Calculated properties

Within PET-OMAD-S (machine-learned potential), Ga2In3YN6 [#38] is found to have a volume of 12.0 Å³/atom.

In2GeO2 [#15] was studied in MACE-MPA-0 (machine-learned potential), where its volume equals 20.2 Å³/atom.

IrCoAl2 [#123] (uniaxial strain ∥ [110]: -2%) was studied in DFT-PBEsol, where its volume equals 12.2 Å³/atom.

Within r2SCAN+rVV10+SOC, ordered In0.25Ga0.75Se [#156] is found to have a volume of 25.7 Å³/atom.

Within DFT-PBEsol, In2GaTe2Se [#71] (uniaxial strain ∥ [010]: -1.5%) is found to have a volume of 26.0 Å³/atom.

Within SevenNet-l3i5 (machine-learned potential), GeSi2O6 [#5] (biaxial ε∥ = +1.6%, (001) plane) is found to have a volume of 14.0 Å³/atom.

Within DFT-PBEsol, MnP-type nickel monosilicide [#62] is found to have a volume of 11.8 Å³/atom. As measured, it has a volume of 12.09 Å³/atom (diffraction).

PdNiSi2 [#99] (under 4.5 GPa pressure) was studied in PET-MAD-S 1.6 (machine-learned potential), where its volume equals 12.5 Å³/atom.

InCu3O2 [#51] was studied in MACE-MPA-0 (machine-learned potential), where its volume equals 15.5 Å³/atom.

mercury sulfide [#152] (under 4 GPa pressure) was studied in LAK, where its volume equals 21.9 Å³/atom. When HgS (P3221) at ambient pressure is measured, the volume is 23.55 Å³/atom (diffraction).

Within PET-MAD-S 1.6 (machine-learned potential), NaLi2F3 [P2/m] is found to have a volume of 9.6 Å³/atom.

Within SevenNet-l3i5 (machine-learned potential), sodium thioarsenate [#215] is found to have a volume of 41.8 Å³/atom.

BaSnN2C2S2Cl2 [#6] (biaxial ε∥ = -1.6%, (001) plane) was studied in PET-OMat-S (machine-learned potential), where its volume equals 23.7 Å³/atom.

InGaAl2N4 [P-6m2] (at 2 GPa) was studied in PET-OMAD-S+D3(BJ) (machine-learned potential), where its volume equals 11.2 Å³/atom.

hcp Y [P63/mmc] (at 1.5 GPa) was studied in DFT-PBEsol, where its volume equals 30.2 Å³/atom. As measured, Y (P63/mmc) at ambient pressure has a volume of 33.01 Å³/atom (diffraction).

TaAl5 [#182] was studied in CHGNet 0.3.0 (machine-learned potential), where its volume equals 16.2 Å³/atom.